Computed values

When 1T-platinum diselenide in P-3m1 (+2.4% biaxial strain in the (0001) plane) is calculated with rev-vdW-DF2, the cell parameter a is 3.862 angstrom and the length of lattice vector c is 4.825 angstrom. When unstrained PtSe2 (Cd(OH)2 type, P-3m1) is measured, a = 3.728, c = 5.081 Å (293 K, X-ray powder diffraction).
When WO3 (tungsten trioxide) in Pm-3m is calculated with r2SCAN, the cell parameter a is 3.808 angstrom. Experimentally, it has a = 3.772 Å (powder).
When Si_{Al} in Nb2AlC MAX phase in P6_3/mmc (1 out of 8) is calculated with PBEsol, the cell parameter a is 3.093 angstrom, the length of lattice vector c is 13.71 angstrom, the average of the 12 shortest interatomic distances from the doping site is 2.945 angstrom and the per-atom volume change ΔV/V_0 is -0.644 %.
We ran PBEsol on CsNbWO6 in Imma and found that its cell parameter a is 7.305 angstrom, its b lattice parameter is 7.375 angstrom and its length of lattice vector c is 10.41 angstrom.
When Hf3As2S3 in P-62m is calculated with PBE, the cell parameter a is 7.173 angstrom and the length of lattice vector c is 3.695 angstrom.
When Al_{Pb} in In4Sn3Pb in I-42m (1 out of 4) is calculated with PBEsol, the cell parameter a is 8.271 angstrom, the length of lattice vector c is 6.258 angstrom, the average of the 6 shortest interatomic distances from the doping site is 2.959 angstrom and the per-atom volume change ΔV/V_0 is -1.332 %.
We ran PBEsol on A15 tantalum and found that its cell parameter a is 5.255 angstrom, its theoretical density is 16.56 g/cm3, its average nearest-neighbor distance ⟨d_NN⟩ is 2.705 angstrom and its shortest nearest-neighbor distance is 2.627 angstrom. In the lab, it shows a = 5.281 Å (A15 (beta-W type), 85 K, powder X-ray diffraction). In the lab, Ta (Im-3m) shows a density of 16.65 g/cm³ (initial density of shock-compression samples).
We ran PBEsol on Zn_{Ti} (site 2 of 2) in Ti4C3 in R-3m (1 out of 16) and found that its cell parameter a is 3.534 angstrom, its length of lattice vector c is 23.82 angstrom, its average of the 4 shortest interatomic distances from the doping site is 2.216 angstrom and its per-atom volume change ΔV/V_0 is -0.605 %.
When WMoO6 in P4mm is calculated with PBEsol, the cell parameter a is 5.298 angstrom and the length of lattice vector c is 3.972 angstrom.
When Zn_{Pd} in Au2PdSn3 in P-3m1 (dopant: Zn, 16.7%) is calculated with PBEsol, the cell parameter a is 4.243 angstrom, the length of lattice vector c is 16.59 angstrom, the average of the 8 shortest interatomic distances from the doping site is 2.776 angstrom and the per-atom volume change ΔV/V_0 is 0.753 %.
When TiWCN in P3m1 is calculated with PBE, the cell parameter a is 2.917 angstrom and the length of lattice vector c is 5.612 angstrom.
When K2TaNbO6 in P4/mmm is calculated with PBE, the cell parameter a is 5.693 angstrom and the length of lattice vector c is 4.025 angstrom.
When CuGaSe2 (copper gallium diselenide) in P3m1 is calculated with PBEsol, the cell parameter a is 3.948 angstrom and the length of lattice vector c is 6.444 angstrom.
We ran PBEsol on N substituting for C (next to 3 Hf and 3 Nb) in TiHfNbC3 in P3m1 (16.7% N) and found that its cell parameter a is 3.145 angstrom, its length of lattice vector c is 7.669 angstrom, its average of the 6 shortest interatomic distances from the doping site is 2.257 angstrom and its per-atom volume change ΔV/V_0 is -0.813 %.
We ran PBE on C_{B} (next to 1 As and 5 B) in boron subarsenide (B6As) (dopant: C, 8.33%) and found that its cell parameter a is 6.094 angstrom, its length of lattice vector c is 12.04 angstrom, its average of the 6 shortest interatomic distances from the doping site is 1.789 angstrom and its per-atom volume change ΔV/V_0 is -0.814 %.
When La2ScAlO6 in R-3 is calculated with PBE, the cell parameter a is 5.615 angstrom, the length of lattice vector c is 13.53 angstrom, the theoretical density is 6.009 g/cm3, the average nearest-neighbor distance ⟨d_NN⟩ is 2.046 angstrom and the shortest nearest-neighbor distance is 1.933 angstrom.
When Nb_{Ti} (site 1 of 2) in HfZrTi2O8 in Imm2 (1 out of 6) is calculated with PBE, the cell parameter a is 6.745 angstrom, the b lattice parameter is 6.784 angstrom, the length of lattice vector c is 6.251 angstrom, the average of the 6 shortest interatomic distances from the doping site is 2.012 angstrom and the per-atom volume change ΔV/V_0 is 1.137 %.
When N_{O} (site 3 of 3) in GeSn3O8 in Immm (1 out of 16) is calculated with r2SCAN, the cell parameter a is 6.273 angstrom, the b lattice parameter is 6.640 angstrom, the length of lattice vector c is 6.651 angstrom, the average of the 3 shortest interatomic distances from the doping site is 2.070 angstrom and the per-atom volume change ΔV/V_0 is 0.926 %.
We ran PBEsol on a two-dimensional crystal of NbReS4 and found that its cell parameter a is 3.165 angstrom, its b lattice parameter is 5.486 angstrom and its distance between the outermost atomic planes is 3.190 angstrom.
We ran r2SCAN on Zr_{Y} in YNbO4 (yttrium niobate) in P2/c (1 out of 4) and found that its cell parameter a is 5.092 angstrom, its b lattice parameter is 5.356 angstrom, its length of lattice vector c is 5.266 angstrom, its average of the 8 shortest interatomic distances from the doping site is 2.232 angstrom and its per-atom volume change ΔV/V_0 is -2.460 %.
When monoclinic InGaO3 in C2/m is calculated with PBEsol, the cell parameter a is 12.97 angstrom, the b lattice parameter is 3.227 angstrom, the length of lattice vector c is 6.008 angstrom and the ∠(a, c) of the conventional cell is 101.8 deg.
We ran PBE+D3(BJ) on WMo3S7Se in P3m1 and found that its cell parameter a is 3.166 angstrom and its length of lattice vector c is 24.37 angstrom.
When Pb_{Hf} (site 2 of 2) in Hf2Zr2TiN5 in R3m (1 out of 8) is calculated with r2SCAN, the cell parameter a is 3.218 angstrom, the average of the 6 shortest interatomic distances from the doping site is 2.442 angstrom and the per-atom volume change ΔV/V_0 is 2.495 %.
When Sb substituting for Pb in Ba2PbHfO6 in Fm-3m (1 in 4) is calculated with r2SCAN, the cell parameter a is 8.445 angstrom, the average of the 6 shortest interatomic distances from the doping site is 2.029 angstrom and the per-atom volume change ΔV/V_0 is -0.047 %.
We ran PBE on SrCaCl4 in R-3m and found that its cell parameter a is 4.887 angstrom, its length of lattice vector c is 23.75 angstrom, its theoretical density is 2.733 g/cm3, its average nearest-neighbor distance ⟨d_NN⟩ is 2.938 angstrom and its Cl–neighbour distance averaged over the 4 closest atoms is 2.985 angstrom.
We ran r2SCAN on Ag3Au3Sn2 in P-6m2 and found that its cell parameter a is 6.076 angstrom and its length of lattice vector c is 4.753 angstrom.
When P_{C} (next to 1 Nb and 5 Ta) in Ta3NbC4 in Cmmm (1 out of 16) is calculated with PBE, the cell parameter a is 6.402 angstrom, the b lattice parameter is 9.037 angstrom, the length of lattice vector c is 3.198 angstrom, the average of the 6 shortest interatomic distances from the doping site is 2.430 angstrom and the per-atom volume change ΔV/V_0 is 2.897 %.
We ran PBE on a thin (101)-oriented layer of PdZn (approximately 9 Å thick) and found that its cell parameter a is 2.914 angstrom, its b lattice parameter is 4.477 angstrom, its average nearest-neighbor distance ⟨d_NN⟩ is 2.628 angstrom and its distance between the outermost atomic planes is 6.872 angstrom.
We ran PBEsol on Si_{P} (site 1 of 2) in CaFeP2O7 in P-1 (1 out of 8) and found that its cell parameter a is 6.451 angstrom, its b lattice parameter is 6.494 angstrom, its length of lattice vector c is 6.553 angstrom, its average of the 4 shortest interatomic distances from the doping site is 1.636 angstrom and its per-atom volume change ΔV/V_0 is 0.393 %.
We ran PBEsol on InTe (indium monotelluride) in C2/m and found that its cell parameter a is 12.20 angstrom, its b lattice parameter is 4.421 angstrom, its length of lattice vector c is 4.758 angstrom, its theoretical density is 6.671 g/cm3, its average nearest-neighbor distance ⟨d_NN⟩ is 2.851 angstrom and its ∠(a, c) of the conventional cell is 109.8 deg. Experiment gives InTe (tetragonal, I4/mcm) a density of 6.29 g/cm³.
We ran r2SCAN on AlB2-type yttrium diboride and found that its cell parameter a is 3.301 angstrom and its length of lattice vector c is 3.862 angstrom. Experimentally, it has a = 3.298 Å (AlB2 type).
When Al substituting for Hg (next to 3 Se and 1 Te) in Hg2SeTe in P3m1 (1 in 18) is calculated with PBEsol, the cell parameter a is 4.481 angstrom, the length of lattice vector c is 7.294 angstrom, the average of the 4 shortest interatomic distances from the doping site is 2.515 angstrom and the per-atom volume change ΔV/V_0 is -0.344 %.